Calculated properties

| formula | symmetry | system | method | remark | result | measured |
|---|---|---|---|---|---|---|
| hexagonal TaB$_2$ | - | - | rev-vdW-DF2 | - | cell volume per atom 9.1 Å3/atom | volume 8.90 Å³/atom (diffraction) |
| rhombohedral LiAsF$_6$ | R$\bar{3}$, no. 148 | - | PBEsol | doubtful | Poisson's ratio ν$_H$ in the Hill approximation 0.137 | - |
| B2 MgLi | Pm$\bar{3}$m, no. 221 | - | PBE | - | calculated band gap E$_g$ 0.00 eV | - |
| C54 TiSi2 | Fddd | +1.5% uniaxial strain along [010], other dimensions held | PBEsol | - | resistivity ρ at 300 K 11.7 uOhm cm | unstrained TiSi2 (Fddd): resistivity 16.9 μΩ cm (293 K) |
| HfTiN2 | P-6m2 | - | PBEsol | - | Debye temperature (elastic) 603.2 K | - |
| tetragonal Cu$_2$LiP$_2$ | I4/mmm, no. 139 | - | r2SCAN | - | E$_{form}$ -0.39 eV/atom | - |
| MgZnSe2 | R-3m | - | PBEsol | without LO-TO splitting | maximum zone-center phonon frequency (no LO-TO splitting) 269 cm⁻¹ | - |
| CaCuO2 | P4/mmm | - | PBE | - | calculated band gap E$_g$ 0.00 eV | band gap 1.5 eV |
| tetragonal RuLaC | P4/nmm, no. 129 | - | PET-MAD-S 1.6 (machine-learned potential) | - | E$_{form}$ -0.09 eV/atom | - |
| hexagonal Ga$_2$Y | P6/mmm, no. 191 | - | PBE | - | average DOS within approximately ±0.2 eV of the Fermi level 0.394 states/eV per atom; average Fermi velocity 6.525 10⁵ m/s | - |
| hexagonal GaN | - | - | PBEsol+D3 | - | calculated direct band gap 1.807 eV | band gap 3.5 eV (wurtzite, 300 K) |
| cubic GaB$_3$P$_4$ | P$\bar{4}$3m, no. 215 | - | PBE+D3(BJ) | - | hole effective mass m$_h$* harmonically averaged over directions 0.246 m₀ | - |
| cubic In$_3$AlP$_4$ | P$\bar{4}$3m, no. 215 | - | PBEsol | - | E$_{form}$ -0.29 eV/atom | - |
| InGaN2 | R-3m | on the lattice of ScGaN2 | PBEsol | - | m$_e$* 0.29 m₀ | - |
| β-ZrNCl | - | at 6 GPa | PBE+D3(BJ) | - | cell volume per atom 15.8 Å3/atom | ZrNCl (R-3m) at ambient pressure: volume 17.29 Å³/atom (diffraction) |
| sulvanite NbCu$_3$Te$_4$ | - | - | PET-OMAD-S (machine-learned potential) | - | E$_{form}$ -0.22 eV/atom | - |